| Compound | Symmetry | System | Functional | Remark | Result | experiment |
|---|---|---|---|---|---|---|
| SnBiSbS4 | - | sheet | PBEsol | doubtful | E_vac − E_VBM 5.8 eV | - |
| tetragonal tungsten phosphide WP | I41md | - | PBE | - | bulk modulus B 242 GPa | - |
| orthorhombic ruthenium selenide RuSe2 | Pnnm | -0.8% [010] uniaxial strain | CHGNet 0.3.0 (machine-learned potential) | - | mean atomic volume 19 Å^3/atom | unstrained RuSe2 (Pa-3): volume = 17.42 Å³/atom (diffraction) |
| tetragonal SrTaO2Se | P4/mmm | - | LDA | - | formation energy from the elements -2.4 eV atom⁻¹ | - |
| hexagonal titanium indium aluminum nitride Ti4InAlN2 | P-6m2 | ε_biax = -1.2% in the (11-20) plane | PBEsol | - | out-of-plane strain normal to (11-20) 0.745 % | - |
| hexagonal calcium yttrium tin sulfide CaY2SnS6 | P-6m2 | - | HSE06 | - | calculated E_gap 0.6 eV | - |
| L21 ZnCo2Ge | - | with the lattice vectors of FeCo2Ge | PBE | - | DOS within ~0.2 eV of E_F 0.643 states/eV per atom; average Fermi velocity 2.821 10⁵ m/s; spin polarization around the Fermi energy 38.88 %; highest spin magnetic moment among all atomic sites 0.201 Bohr magnetons | - |
| monoclinic IrCuAs2I2 | P21/c | - | PBE+D3(BJ) | - | DOS within ~0.4 eV of E_F 0.490 states/eV per atom | - |
| Hf2SnSiO8 | I-4m2 | - | r²SCAN | doubtful | m_h* (harmonic average over directions) 3.965 m_e | - |
| hexagonal Na3Sb | P63/mmc | at 1 GPa | r²SCAN | - | lattice constant a 5.244 Å; c 9.322 Å; density ρ 2.853 g/cm^3; mean nearest-neighbour (NN) spacing 3.065 Å; shortest Sb–X distance (X in the first shell) 3.028 Å; maximum first-shell bond length around antimony 3.402 Å | Na3Sb (hP8, P63/mmc) at ambient pressure: a = 5.37 Å; Na3Sb (hexagonal, P63/mmc) at ambient pressure: density = 2.67 g/cm³ (calculated from crystal structure) |
| monoclinic Sn2Ge3SiN8 | Cm | - | PET-OMAD-S (machine-learned potential) | - | bulk modulus B 210 GPa | - |
| rutile TiO2 | - | - | LDA | - | mean atomic volume 10 Å^3/atom | volume = 10.41 Å³/atom (diffraction) |
| monoclinic Ti3N2O3 | Cm | ε_biax = +1% in the (010) plane | HSEsol | - | calculated min. direct gap 2.830 eV | - |
| hexagonal iron niobium sulfide FeNbS4 | P-6m2 | - | SCAN | doubtful: it includes the strain energy of another functional's geometry | formation energy from the elements -0.8 eV atom⁻¹ | - |
| trigonal Ag-Cu compound AgCu2 | P-3m1 | - | LDA | - | DOS within ~0.2 eV of E_F 0.292 states/eV per atom; average Fermi velocity 11.19 10⁵ m/s | - |
| Al2PAs | P3m1 | - | PET-MAD-S 1.6 (machine-learned potential) | - | mean atomic volume 22 Å^3/atom | - |